Computed values

Within GFN1-xTB (tight binding), hexagonal indium mononitride (uniaxial strain ∥ [0001]: -1.5%) (remark: without LO-TO splitting) is found to have a highest phonon wavenumber at q = 0 (without LO–TO splitting) of 434 cm⁻¹. As measured, InN (F-43m) has a highest zone-centre phonon of 457 cm⁻¹ (film, Raman scattering).
Within SevenNet-0 (machine-learned potential), AlPtMnTa [F-43m, #216] is found to have a Hill shear modulus of 27.47 GPa, an E_VRH of 78.57 GPa, an elastic stiffness c11 of 193.8 GPa, an elastic stiffness c12 of 183.2 GPa, an elastic stiffness c44 of 68.25 GPa and a VRH Poisson's ratio of 0.430.
TaVO4 [P-421m] (spins ferromagnetic) was studied in DFT-PBEsol, where its N(E) within ~0.4 eV of E_F equals 0.340 states/eV per atom, its spin polarization near E_F equals 92.81 % and its largest atomic spin magnetic moment equals 1.726 μB.
Within DFT (LDA), NbCo3Li2O8 [R-3m, #166] is found to have a hole eff. mass (directional harmonic avg.) of 2.731 m_0.
Within DFT-PBEsol, TaNb2CN2 [C2/m] is found to have an average volume per atom of 10.8 Å^3/atom.
Within rigid-ion Morse (force field), SnSiO4 [Pnc2, #30] (remark: doubtful: it relaxed to a cell whose proportions differ from the given one's by over 8%) is found to have a compression modulus of 176 GPa.
ReMo2WS8 [Cm, #8] (uniaxial strain ∥ [010]: -3%) was studied in r2SCAN+D3(BJ), where its longest Re bond length in the first coordination shell equals 2.395 Å and its mean transverse normal strain equals 0.725 %.
Within DFT-r2SCAN, Pt7TaSi8 [Pm, #6] is found to have a theoretical density of 12.05 g/cm3, an average nearest-neighbor distance ⟨d_NN⟩ of 2.438 Å, an a-axis length of 8.257 Å, a b-axis lattice constant of 3.573 Å, a c-axis lattice parameter of 8.307 Å and a lattice parameter β (conventional cell) of 95.17 degrees.